Compound & Symmetry & Functional & Result & experimental value \\
\hline
Sc2InYN4 & C2/m & r2SCAN meta-GGA & volume 12.6 Å³ per atom & - \\
In3PAs2 & Cmc21 & GFN1-xTB (tight binding) & volume 27.5 Å³ per atom & - \\
BaMg4Ga2Si & P4/mmm & WC & density of states within about 0.2 eV of the Fermi level 0.344 states/eV per atom & - \\
Ti5Mo3 & P4/mmm & DFT (PBEsol) & formation energy -0.06 eV per atom & - \\
CdSb2 & P-3m1 & PET-MAD-S 1.6 (machine-learned potential) & bulk modulus 42 GPa & - \\
SrLa2S2H4 & I4/mmm & DFT (PBEsol) & hole mass (harmonic mean over directions) 0.415 m_e; shear modulus (Hill average) 44.71 GPa; Young's modulus (Hill average) 109.8 GPa; elastic constant C11 145.3 GPa; elastic constant C12 46.62 GPa & - \\
Cs2SiCl4Br2 & I4/mmm & PET-MAD-S 1.6 (machine-learned potential) & lowest optical phonon at the zone centre (negative if imaginary) 49.40 cm⁻¹ & - \\
eta-manganese(II) nitride & - & r2SCAN meta-GGA & density of states within about 0.4 eV of the Fermi level 0.307 states/eV per atom; largest spin moment on one atom 3.540 μB & ordered moment 3.4 μB (for Mn, 11 K, neutron powder diffraction) \\